DFT results

1. Ga4As3P in P-43m, cubic: DFT (PBE) computed energy band gap 0.48 eV; vs expt.: Ga4As3P (alloy, F-43m): band gap 1.72 eV (film, photoluminescence)
2. rutile SnO2 in P42/mnm, tetragonal: WC computed energy band gap 0.29 eV; vs expt.: band gap 3.6 eV (n-type)